DFT results

According to MACE-MPA-0 (machine-learned potential), Fe3PuB2 (P6/mmm) has a Hill shear modulus of 104.9 GPa, an E_VRH of 273.0 GPa, a C11 of 366.2 GPa, a C12 of 150.1 GPa, a C13 of 184.4 GPa and a C33 of 295.2 GPa.

At the AM05 level, NbMoRuCo (F-43m) (+2.4% uniaxial strain along [111]) shows a density of states within about 0.2 eV of the Fermi energy of 1.437 states/eV per atom, a mean Fermi speed of 1.734 10⁵ m/s, a spin polarization near E_F of -21.31 % and a maximum local spin moment of 0.309 μB.

At the DFT-r2SCAN level, Sn2CdZnO6 (R3) shows a calculated E_g of 1.62 eV.

At the WC level, Zn2Cu9Ge (P4/mmm) shows a volume per atom of 11.9 Å3/atom.

According to DFT-PBEsol, CrMnWReTa4 (Pmm2) has a volume per atom of 15.2 Å3/atom.

At the PET-OMat-S (machine-learned potential) level, Ir6AgNi (P4/mmm) shows a C44 of 128.8 GPa, a Poisson's ratio (Hill) of 0.319, a longitudinal acoustic velocity (polycrystalline average) of 4.664 km/s, a transverse wave speed c_T in a polycrystalline solid of 2.407 km/s and a θ_D from the mean sound velocity of 329.2 K.

At the DFT-PBEsol level, Li4Sr4As3P (Pm) (at 2 GPa) shows a hole conductivity effective mass (directional harmonic mean) of 0.308 m_0.

According to DFT-HSE06, CoRu3Sc2 (R-3m) (remark: doubtful: it includes the strain energy of another functional's geometry) has an enthalpy of formation of -0.41 eV atom⁻¹.

At the rev-vdW-DF2 level, PbSi4C7 (Amm2) shows an enthalpy of formation of 1.09 eV atom⁻¹.

At the r²SCAN+rVV10 level, Ni4PtFeMn4 (P4/m) shows a net magnetic moment μ of 2.22 μB per atom.

According to DFT-PBEsol, carbon dioxide (P21/c) has a low-frequency dielectric constant of 6.4. Experiment gives CO2 (Pa-3) a static permittivity of 2.12 (polycrystal, 96% dense, time-domain reflectometry).

At the DFT (LDA) level, CaPd5AlGa (Fmm2) shows a density of states within about 0.4 eV of the Fermi energy of 0.344 states/eV per atom.